Computed values

| compound | space group | system | theory | remark | cell volume per atom [Å^3/atom] | experimental value |
|---|---|---|---|---|---|---|
| monoclinic AgCd2SbSe4 | Cm | - | PBEsol | - | 27 | - |
| monoclinic GePSe | C2/m | - | r2SCAN+D3(BJ) | - | 24 | - |
| Ti4CoZn3 | P4/mmm | - | r2SCAN | - | 15 | - |
| orthorhombic Gd3Cd7 | Cmmm | - | r2SCAN | - | 24 | - |
| TeSbCl | P3m1 | - | rev-vdW-DF2 | - | 31 | - |
| monoclinic Na2CuBi3ZrS8 | C2/m | - | PET-OMat-S (machine-learned potential) | - | 24 | - |
| orthorhombic Sc2TaN3O | Immm | - | BEEF-vdW | - | 13 | - |
| tetragonal CaBi4O6Br2 | I4/mmm | - | r2SCAN+D3(BJ) | - | 18 | - |
| monoclinic Pb3Sn3Se4Te2 | C2/m | - | PET-OMAD-S (machine-learned potential) | - | 29 | - |
| trigonal NbMo2CrN4 | P3m1 | P3m1 order with 14% unlike pairs | r2SCAN | - | 10 | - |
| tetragonal ordered Cd0.25Zn0.75Se | I-42m | - | PET-MAD-S 1.6 (machine-learned potential) | - | 24 | - |
| tetragonal Sr5Pd | P4/mmm | - | PBEsol | - | 42 | - |
| monoclinic ScCrW4 | Cm | at 6 GPa | HSE12 | - | 15 | - |
| orthorhombic Mn3Pd | Imm2 | - | PBEsol | - | 11 | - |
| triclinic C22H12N2O2S | P-1 | at 1 GPa | rVV10 | - | 9 | C22H12N2O2S (P-1) at ambient pressure: volume 10.21 Å³/atom (173 K, diffraction) |
| MoCo3Si4 | R3 | -0.5% biaxial strain in the (0001) plane | GFN1-xTB (tight binding) | - | 13 | - |
| rhombohedral S | R-3 | +1.5% biaxial strain in the (0001) plane | LDA | - | 21 | unstrained S (R-3): volume 24.10 Å³/atom (diffraction) |
| orthorhombic ordered GaP0.2As0.8 | Imm2 | - | PBEsol | - | 22 | - |
| C10H6B2F4N4 | C2/m | at 6 GPa | r2SCAN+D3(BJ) | - | 8 | C10H6B2F4N4 (C2/m) at ambient pressure: volume 10.73 Å³/atom (150 K, diffraction) |
| monoclinic CrTa4NbB6 | P2/m | - | HISS | - | 11 | - |
| monoclinic Rb2K2AgAuAs2 | Pm | - | PBEsol | - | 30 | - |
| CoTi2Si2 | C2/m | - | r2SCAN | - | 14 | - |
| rhombohedral CoNiGe2Si2 | R3m | +1% biaxial strain in the (0001) plane | r2SCAN | - | 14 | - |
| tetragonal TiCo4Al3 | I4/mmm | at 3 GPa | PBEsol | - | 11 | - |
| rhombohedral Mn3Zn | R-3m | - | PBEsol | - | 11 | - |
| tetragonal Ta5Al3 | I4/mcm | - | PET-MAD-S 1.6 (machine-learned potential) | - | 17 | - |
| orthorhombic Bi2SbS4 | Imma | -2% uniaxial strain along [100] | HSE06 | - | 26 | - |
| tetragonal GaBi | I4/m | at 2 GPa | PBEsol | - | 24 | - |
| tetragonal Cu2ZnTiSe4 | I-42m | - | r2SCAN | - | 22 | - |
| C5H5ClIN | P21/m | -0.75% uniaxial strain along [001] | MACE-MPA-0+D3(BJ) (machine-learned potential) | doubtful: it relaxed to a cell whose proportions differ from the given one's by over 8% | 15 | unstrained C5H5ClIN (P21/m): volume 14.63 Å³/atom (295 K, diffraction) |
| orthorhombic Zn2LiGaSe4 | Amm2 | - | r2SCAN | - | 23 | - |
| CdBr3 | C2 | - | PET-OMat-S (machine-learned potential) | doubtful: it relaxed to a cell whose proportions differ from the given one's by over 8% | 44 | - |